DFT results

rhombohedral SiGe [No. 160], +1% biaxial strain parallel to (0001), zero out-of-plane strain
functional: GW (G0W0@PBE)
computed lowest direct bandgap: 0.875 eV

monoclinic CoNi2B3 [No. 12]
functional: DFT (LDA)
remark: doubtful: it includes the strain energy of another functional's geometry
configurational energy (Amm2 ordering taken as zero): -1.969 meV/atom

rhombohedral CoFe [No. 166]
functional: PW91
net spin moment: 1.84 μB/atom
observed: CoFe (Pm-3m): saturation moment per atom 2.4 μB (nearly complete atomic order)

orthorhombic BaSrTi2O6 [No. 25]
functional: DFT-PBEsol
V/N: 12.3 A^3/atom

tetrataenite (NiFe), uniaxially strained by +1% along [001]
functional: DFT-PBEsol
lattice parameter a: 2.464 Å
lattice constant c: 3.560 Å
calculated density: 8.804 g cm⁻³
average nearest-neighbour interatomic distance: 2.464 Å
shortest Ni nearest-neighbour distance: 2.464 Å
longest center-to-vertex distance in the Ni coordination polyhedron: 2.490 Å
observed: unstrained NiFe (tetrataenite, P4/mmm): a = 2.533, c = 3.582 Å (X-ray diffraction), density 8.28 g/cm³

tetragonal Ni2PBr [No. 115]
functional: PET-OMat-S (machine-learned potential)
elastic modulus C44: 6.07 GPa
VRH Poisson's ratio: 0.408
isotropic aggregate VP: 4.024 km/s
vt (polycrystal): 1.586 km/s
ΘD (elastic): 206.0 K

cubic ScPb2TaSe6 [No. 225]
functional: MACE-MPA-0 (machine-learned potential)
remark: without LO-TO splitting
highest phonon wavenumber at q = 0 (without LO–TO splitting): 261 cm-1

trigonal Cu2RhPt [No. 156]
functional: DFT-PBE
electronic DOS in a window of about ±0.2 eV centered on the Fermi energy: 0.989 states/eV per atom
spin polarisation near the Fermi level: -10.41 %
maximum local spin moment: 0.346 μB

wurtzite GaP [P63mc], +2.4% uniaxial strain along [11-20]
functional: DFT-PBEsol
directional harmonic mean hole mass ⟨1/mh*⟩⁻¹: 0.253 mₑ
E(ε) − E(0): 4.667 meV/atom
axial stress under uniaxial loading (tensile positive): 3.185 GPa
observed: unstrained GaP (F-43m): hole mass 0.6 m_e (single value)

trigonal In2GaSb3 [No. 156], biaxially strained by +4.5% in the (10-10) plane
functional: WC
electronic DOS in a window of about ±0.2 eV centered on the Fermi energy: 0.058 states/eV per atom

hexagonal MnWSn [No. 194], lattice parameters set to MnFeSn values
functional: DFT-PBE
electronic DOS in a window of about ±0.2 eV centered on the Fermi energy: 0.594 states/eV per atom
spin polarisation near the Fermi level: -1.29 %
maximum local spin moment: 2.122 μB

β-GaN, biaxially strained by +2.4% in the (110) plane
functional: PET-OMat-S (machine-learned potential)
E(ε) − E(0): 15.42 meV/atom
avg. in-plane stress (+ = tension): 8.438 GPa

tetragonal Sn2HfZrO6 [No. 99]
functional: DFT-PBE
remark: doubtful: it includes the strain energy of another functional's geometry
formation energy from the elements: -2.56 eV per atom

rhombohedral InScAsCl [No. 160], 8 GPa
functional: rev-vdW-DF2
V/N: 23.4 A^3/atom

CdSn2ZnO4 [P4mm], at 6 GPa
functional: DFT (LDA)
directional harmonic mean hole mass ⟨1/mh*⟩⁻¹: 0.976 mₑ

trigonal B2NP [No. 164]
functional: rVV10
lattice parameter a: 2.637 Å
lattice constant c: 14.57 Å
calculated density: 2.520 g cm⁻³
average nearest-neighbour interatomic distance: 1.665 Å
shortest N nearest-neighbour distance: 1.523 Å
longest center-to-vertex distance in the N coordination polyhedron: 1.523 Å

tetragonal Ag2AlGaSe4 [No. 82]
functional: DFT-PBE
formation energy from the elements: -0.54 eV per atom

orthorhombic ZrTiSi2 [No. 47], 9 GPa
functional: MACE-MPA-0 (machine-learned potential)
remark: doubtful: it relaxed to a cell whose proportions differ from the given one's by over 8%
V/N: 14.9 A^3/atom

monoclinic GeSi2O6 [No. 5], uniaxially strained by +0.75% along [001]
functional: DFT-PBE
E(ε) − E(0): 0.121 meV/atom
axial stress under uniaxial loading (tensile positive): 0.639 GPa

monoclinic PtNi3GeSi3 [No. 6], biaxially strained by +1.5% in the (010) plane
functional: DFT-PBEsol
longest center-to-vertex distance in the Ge coordination polyhedron: 2.504 Å
strain perpendicular to the (010) plane: -1.957 %

NbSe2, sheet
functional: PET-OMAD-S (machine-learned potential)
lowest q = 0 optical phonon frequency ν_opt (minus sign if imaginary): 127.9 cm-1

rhombohedral GdO [No. 160]
functional: DFT (LDA)
maximum local spin moment: 6.786 μB

Ti3CN2 [Immm], -2.4% biaxial strain in the (010) plane
functional: DFT-r2SCAN
electronic DOS in a window of about ±0.2 eV centered on the Fermi energy: 0.336 states/eV per atom
E(ε) − E(0): 25.82 meV/atom
avg. in-plane stress (+ = tension): -18.19 GPa

orthorhombic SnSiO4 [No. 65], biaxially strained by -0.75% in the (001) plane
functional: DFT-HSE06
computed band gap Eg: 3.82 eV

cubic AgTe3 [No. 229], uniaxially strained by -1.5% along [111]
functional: DFT-PBE
V/N: 28.9 A^3/atom
observed: unstrained AgTe3 (R3m): volume 28.44 Å³/atom (diffraction)

rhombohedral La2ScAlO6 [No. 148]
functional: DFT-PBEsol
remark: doubtful
electron effective mass: 2.34 mₑ

trigonal GaB2N3 [No. 156]
functional: MACE-MPA-0 (machine-learned potential)
V/N: 7.6 A^3/atom

GeSc2TiO6 [R3]
functional: DFT (LDA)
remark: doubtful
directional harmonic mean hole mass ⟨1/mh*⟩⁻¹: 5.686 mₑ

rhombohedral CrTiCN [No. 160], -3% biaxial strain parallel to (0001), zero out-of-plane strain
functional: SevenNet-l3i5 (machine-learned potential)
E(ε) − E(0): 31.98 meV/atom
avg. in-plane stress (+ = tension): -13.71 GPa

cubic Ge5SiN8 [No. 216], biaxially strained by -3% in the (001) plane
functional: DFT-PBEsol
remark: doubtful
E(ε) − E(0): 26.37 meV/atom

trigonal W2MoCrN4 [No. 164]
functional: DFT-PBEsol
remark: doubtful
V/N: 9.5 A^3/atom

SnSe, two-dimensional structure
functional: DFT-PBE
CBM depth below vacuum: 3.40 eV